Computed values

With r²SCAN+rVV10, we obtain for Zn2Sb2S5 (Pm) a cell volume per atom of 23 A^3/atom.

With DFT-r2SCAN, we obtain for CMn3Nb (P4/nmm) a cell volume per atom of 13 A^3/atom.

Calculations on Ac3Fe2Ge6 (P-4m2) with DFT-r2SCAN yield a cell volume per atom of 23 A^3/atom.

With DFT-r2SCAN, we obtain for GaRuO3 (P-3m1) a cell volume per atom of 11 A^3/atom.

With DFT-r2SCAN, we obtain for wurtzite carborundum a cell volume per atom of 10 A^3/atom. When it is measured, the volume is 10.34 Å³/atom (diffraction).

Calculations on Na5LiB6O12 (P1) with DFT-r2SCAN yield a cell volume per atom of 8 A^3/atom.

Calculations on Hf2Sb (I4/mmm) with DFT-r2SCAN yield a cell volume per atom of 22 A^3/atom.

With DFT-HSE06, we obtain for Fe17O32Rb13 (I-4) a cell volume per atom of 17 A^3/atom.